CrFe2Ni5 in I4/mmm was studied in PET-OMat-S (machine-learned potential), where its C44 equals 129.7 GPa, its isotropic Poisson ratio (VRH) equals 0.272, its isotropic aggregate VP equals 5.896 km s⁻¹, its polycrystalline shear wave velocity equals 3.302 km s⁻¹ and its ΘD (elastic) equals 489.3 K.
tetragonal ordered Mg0.5Cd0.5Y3Si2 in P4/mmm, no. 123 (at the lattice parameters of MgCdY6Al4) was studied in MS-PBEl, where its near-Fermi-level density of states (DOS, window half-width ≈ 0.4 eV) equals 0.767 states/eV per atom.
Within HSE06 hybrid DFT, hexagonal Ga2S3 in P61, no. 169 is found to have an atomic volume of 22.2 Å3/atom. Measurements on Ga2S3 (Cc) find a volume of 21.34 Å³/atom (294 K, diffraction).
rhombohedral As2O3 in R3m, no. 160 (-3% [1-100] uniaxial strain) was studied in HSE06+D3, where its a equals 5.198 Å, its mass density equals 3.594 g/cc, its mean nearest-neighbour distance equals 1.785 Å, its shortest As–X distance (X in the first shell) equals 1.780 Å, its longest As–X distance (X = first-shell neighbor) equals 1.794 Å and its average lateral strain equals 1.024 %. Measurements on unstrained As2O3 (cubic, Fd-3m) find a density of 3.86 g/cm³.
monoclinic Hf2Se3 in C2/m, no. 12 was studied in HSE12, where its atomic volume equals 22.3 Å3/atom.
C3F3BrN2S3 in P21/m was studied in SevenNet-l3i5+D3(BJ) (machine-learned potential) (remark: doubtful: it relaxed to a cell whose proportions differ from the given one's by over 8%), where its ΔHf equals -0.40 eV per atom.
monoclinic C18H10Cl2O2Te2 in P21/c, no. 14 was studied in rVV10, where its theoretical energy band gap equals 0.88 eV.
Within PET-MAD-S 1.6 (machine-learned potential), orthorhombic HfSnS2Te2 in Imma, no. 74 is found to have an atomic volume of 27.6 Å3/atom.
trigonal Ti5Cu3Ga2 in P3m1, no. 156 was studied in PET-OMat-S (machine-learned potential), where its ΔHf equals -0.03 eV per atom.
trigonal Zn2Al2S2Se3 in P-3m1, no. 164 was studied in PET-MAD-S 1.6+D3(BJ) (machine-learned potential), where its C44 equals 12.90 GPa and its isotropic Poisson ratio (VRH) equals 0.284.
A sheet of Sn2SeTe was studied in HSE12, where its theoretical energy band gap equals 0.94 eV.
Within r2SCAN meta-GGA, Sr2AuP in R3m (on the lattice of Ba2AuP) is found to have a theoretical energy band gap of 0.95 eV.
Within HSE06 hybrid DFT, rhombohedral GeSb6S10 in R-3m, no. 166 ((0001)-plane biaxial strain: +3%, cell clamped out of plane) is found to have a theoretical minimum vertical band gap of 0.929 eV.
orthorhombic ordered In0.25Ga0.75P0.25Sb0.75 in Amm2, no. 38 (+1.5% isotropic strain within the (100) plane) was studied in r2SCAN meta-GGA, where its atomic volume equals 28.6 Å3/atom.
trigonal CoRhAl in P3m1, no. 156 was studied in GGA-PBEsol, where its polycrystalline shear wave velocity equals 3.470 km s⁻¹ and its ΘD (elastic) equals 489.7 K.
Within GFN1-xTB (tight binding), a sheet of WMo2ReS8 (-1% uniaxial strain along a shortest lattice vector) is found to have a near-Fermi-level density of states (DOS, window half-width ≈ 0.2 eV) of 0.339 states/eV per atom, a strain energy of 0.994 meV per atom and a σ2D (uniaxial, tensile positive) of -0.833 N/m.
CoFe in Pmma was studied in GGA-PBEsol (remark: not the ground state), where its ΔHf equals 0.07 eV per atom.
trigonal Sn2TiSe6 in P-31m, no. 162 was studied in r2SCAN+rVV10, where its ΔHf equals -0.66 eV per atom.
Within rVV10, phenanthrene (C14H10) is found to have a lowest zone-centre optic mode frequency (negative when imaginary) of 36.14 1/cm.
cubic Hf4S in Pm-3m, no. 221 was studied in r2SCAN meta-GGA, where its bulk modulus B0 equals 136 GPa.
monoclinic TaNb2Mo2W6 in Cm, no. 8 was studied in WC, where its near-Fermi-level density of states (DOS, window half-width ≈ 0.4 eV) equals 0.454 states/eV per atom.
triclinic C12H36Cl12O6S6Tc3 in P-1, no. 2 (under 3 GPa pressure) was studied in r2SCAN0, where its net magnetic moment μ equals 0.12 Bohr magnetons per atom.
rhombohedral CaCu3SiGe3O12 in R-3, no. 148 was studied in LDA+U, where its net magnetic moment μ equals 0.15 Bohr magnetons per atom.
trigonal HgS in P3m1, no. 156 was studied in MACE-MPA-0 (machine-learned potential), where its atomic volume equals 27.1 Å3/atom. Experiment gives HgS (F-43m) a volume of 25.05 Å³/atom (diffraction).
rhombohedral Sb in R-3m was studied in MN12-SX, where its theoretical energy band gap equals 0.00 eV. As measured, Sb (amorphous) has a band gap of 0.1 eV.
rhombohedral CdHfF6 in R-3, no. 148 was studied in GGA-PBEsol, where its mass density equals 4.518 g/cc, its mean nearest-neighbour distance equals 2.021 Å, its a equals 5.942 Å, its c-axis lattice parameter equals 14.60 Å and its ⟨dNN⟩ (Cd site, 6-fold coordination) equals 2.221 Å.
An isolated sheet of InSe (uniaxial strain of +1.6% parallel to the shortest primitive vector, no Poisson relaxation) was studied in PBEsol+D3(BJ), where its conduction band minimum below the vacuum level equals 4.28 eV.
Within r2SCAN meta-GGA, monoclinic CuSnGeO5 in C2/c, no. 15 (at the lattice parameters of CdSnGeO5) is found to have a maximum local spin moment of 0.665 μ_B.
Within GGA-PBEsol, tetragonal Au4CuBi4 in I-42m, no. 121 is found to have an atomic volume of 23.6 Å3/atom.
tetragonal YbCuIn5 in P4/mmm, no. 123 was studied in MACE-MPA-0 (machine-learned potential), where its C44 equals 18.57 GPa, its isotropic Poisson ratio (VRH) equals 0.316, its isotropic aggregate VP equals 3.025 km s⁻¹, its polycrystalline shear wave velocity equals 1.569 km s⁻¹ and its ΘD (elastic) equals 181.4 K.
Within r2SCAN+D3(BJ), orthorhombic VS3 in Cmcm, no. 63 (remark: not the ground state; doubtful: a missing or small moment may come from starting with too little spin, or none) is found to have an atomic volume of 17.2 Å3/atom.
Within GGA-PBEsol, La2SbSe in Fd-3m is found to have a near-Fermi-level density of states (DOS, window half-width ≈ 0.4 eV) of 0.432 states/eV per atom and a total energy with respect to the P4/mmm-ordered phase of -19.59 meV per atom.